Computed values

r2SCAN predicts that the (110) facet of orthorhombic PtMg6 (Cmcm) has a specific surface energy of 0.85 J/m^2.
r2SCAN gives the (112) facet of tetragonal ordered InAs0.5P0.5 (P-4m2) an ionisation energy of 5.23 eV.
HSE06 predicts that monoclinic Nb2SnO6 (C2/c) has a theoretical smallest valence-to-conduction band separation at the same k-point of 2.61 eV.
r²SCAN+rVV10 gives monoclinic C6H4O4N2 (P21/c) a formation energy per atom of -0.10 eV/atom. In experiments on C6H4O4N2 (P21/c), the formation enthalpy is -38.01 kJ/mol (combustion calorimetry).
r2SCAN predicts that Zr5CrSb2 (I4/mcm) has a maximum on-site magnetic moment of 2.84 μ_B, a magnetization of 0.00 T, a magnitude of the spin polarisation P at the Fermi energy of 0.00 % and a magnetic energy difference ΔE = E_other − EFM (lowest-energy other order) of -79 meV per magnetic atom.
r2SCAN gives rhombohedral AuK3Se2 (R-3c) an electronic dielectric permittivity εel (r2SCAN meta-GGA) of 3.59.
r²SCAN+rVV10 gives monoclinic OsIn24As7Te24 (Cm) a volume of 33.5 Å³ per atom.
HSE06 predicts that orthorhombic Ba3ScCO3F7 (Cmcm) has a theoretical band gap of 7.16 eV.
r2SCAN predicts that the (20-3) facet of monoclinic In15Ag16YSe16S16 (C2) has a specific surface energy of 0.40 J/m^2.
r²SCAN+rVV10 predicts that tetragonal In6Cd2Na (P42/mnm) has a volume of 24.4 Å³ per atom.
the study of a defect (r²SCAN, against HSE06's band edges) predicts that the In(Te) defect in paratellurite (TeO2) has a defect formation energy (DFE) with EF at the center of the band gap, under defect-favoring growth conditions of 1.36 eV.
r2SCAN gives hexagonal AgErGe (P-62m) (remark: 4f moments left out) a magnetization M of 0.00 μB/atom.